crystal & space group & system & method & atomic volume [Å^3/atom] & experiment \\
\hline
Mg3In2 & R-3m & - & DFT (PBE) & 24.3 & - \\
MgZn2O3 & P3m1 & +1% strain applied along the [0001] axis & SevenNet-0 (machine-learned potential) & 12.4 & - \\
ZnO & F-43m & +1.5% biaxial strain in the (001) plane & PET-OMat-S (machine-learned potential) & 12.5 & unstrained ZnO (P63mc): volume 11.90 Å³/atom (293 K, diffraction) \\
AlSb & F-43m & - & DFT (PBEsol) & 29.1 & volume 28.86 Å³/atom (diffraction) \\
AlBN2 & R3m & (0001)-plane biaxial strain: +0.8% & DFT (PBEsol) & 8.3 & - \\
VNbN2 & P-6m2 & - & DFT (r2SCAN) & 9.6 & - \\
cuprite (Cu2O) & - & at a pressure of 8 GPa & TPSS & 12.4 & Cu2O (Pn-3m) at ambient pressure: volume 12.96 Å³/atom (diffraction) \\
AlBAs2 & R3m & (0001)-plane biaxial strain: -1.5% & PET-OMAD-S (machine-learned potential) & 17.7 & - \\
rutile ZnF2 & - & at a pressure of 8 GPa & PET-MAD-S 1.6 (machine-learned potential) & 10.8 & ZnF2 (P42/mnm) at ambient pressure: volume 11.56 Å³/atom (diffraction) \\
face-centered cubic La & - & (001)-plane biaxial strain: +1% & DFT (r2SCAN) & 37.1 & unstrained La (Fm-3m): volume 37.30 Å³/atom (diffraction) \\
IrSe2 & P42/mnm & - & DFT (LDA) & 20.2 & IrSe2 (Pnma): volume 19.35 Å³/atom (diffraction) \\
Zn2STe & R3m & +1.5% biaxial strain in the (0001) plane & DFT (PBE) & 25.0 & - \\
HfSiS & P4/nmm & - & DFT (PBEsol) & 16.2 & volume 16.52 Å³/atom (diffraction) \\
NbSiAs & P4/nmm & - & PET-OMat-S (machine-learned potential) & 16.4 & volume 16.04 Å³/atom (diffraction) \\
c-BN & - & (001)-plane biaxial strain: +1% & PBE+D3(BJ) & 6.0 & unstrained BN (F-43m): volume 5.91 Å³/atom (diffraction) \\
rutile GeO2 & P42/mnm & at a pressure of 12 GPa & DFT (PBE) & 9.3 & GeO2 (P42/mnm) at ambient pressure: volume 9.22 Å³/atom (diffraction) \\
C54 TiSi2 & - & -0.75% strain applied along the [010] axis & DFT (PBE) & 14.1 & unstrained TiSi2 (Fddd): volume 14.14 Å³/atom (diffraction) \\
Si2GeSn & Fmm2 & -1.5% strain applied along the [010] axis & DFT (PBE) & 26.1 & - \\
B2 RhAl & Pm-3m & - & DFT (r2SCAN) & 13.2 & - \\
NbRuSi & F-43m & - & DFT (r2SCAN) & 17.0 & - \\
WMoSi & R3m & - & DFT (r2SCAN) & 14.9 & - \\
BAlNP & Pmm2 & - & DFT (PBEsol) & 11.1 & - \\
AlB2-type LuB2 & - & - & DFT (PBE) & 11.2 & volume 11.26 Å³/atom (diffraction) \\
fcc Ca & - & - & DFT (PBEsol) & 40.6 & volume 43.63 Å³/atom (299 K, diffraction) \\